First-principles data

| formula | symmetry | case | functional | remark | result | expt. |
|---|---|---|---|---|---|---|
| NbRuGe | P$\bar{6}$m2, hexagonal | - | HSE06 hybrid DFT | without LO-TO splitting | top optical phonon 273 cm-1 | - |
| Ti$_{4}$WCu$_{3}$ | P4/mmm, tetragonal | - | MACE-MPA-0 (machine-learned potential) | - | volume 15.0 Å³/atom | - |
| Pt$_{2}$AgGa | P4/mmm, tetragonal | - | HSE06 hybrid DFT | - | lowest optical phonon at the zone centre (negative if imaginary) 67.47 cm⁻¹ | - |
| Sc$_{5}$Ga$_{3}$N$_{8}$ | Immm, orthorhombic | in the unit cell of Sc$_{5}$Al$_{3}$N$_{8}$ | HSE06 hybrid DFT | - | mean distance to the nearest neighbour 2.119 Å; mean distance from the Ga site to its 6 nearest neighbours 2.161 Å | - |
| Mg$_{4}$CuAg$_{3}$Sb$_{4}$ | P$\bar{4}$3m, cubic | - | GGA-PBEsol | - | density of states within about 0.4 eV of the Fermi level 0.143 states/eV per atom; shear modulus (Hill average) 25.21 GPa; Young's modulus (Hill average) 67.41 GPa; highest zone-centre vibration of the computed cell 209.9 cm⁻¹; energy of mixing from MgAgSb and MgCuSb in the F-43m structure 2.471 meV/atom; Poisson's ratio (Hill average) 0.337 | - |
| LaSF | P4/nmm | - | r2SCAN meta-GGA | - | volume 19.0 Å³/atom | volume 18.96 Å³/atom (diffraction) |
| NiPt$_{3}$Au$_{4}$ | R$\bar{3}$m, rhombohedral | - | MACE-MPA-0 (machine-learned potential) | - | elastic Debye temperature 205.2 K | - |
| Lu$_{2}$Sc$_{4}$TaO$_{12}$ | P1, triclinic | - | r2SCAN meta-GGA | - | energy of formation -3.60 eV/atom | - |
| SrCdO2 | Pnma | on the lattice of SrZnO2 | r2SCAN+D3(BJ)-ATM | - | static permittivity 11.4 | - |
| BaNa$_{2}$Mg | Fm$\bar{3}$m, cubic | - | HSE06 hybrid DFT | - | energy of formation 0.06 eV/atom | - |
| PdAl$_{2}$Se$_{4}$ | I$\bar{4}$2m, tetragonal | - | DFT-LDA | - | density of states within about 0.2 eV of the Fermi level 0.605 states/eV per atom | - |
| H$_{2}$AsPZrO$_{6}$ | P3, trigonal | - | optPBE-vdW | - | volume 13.3 Å³/atom | - |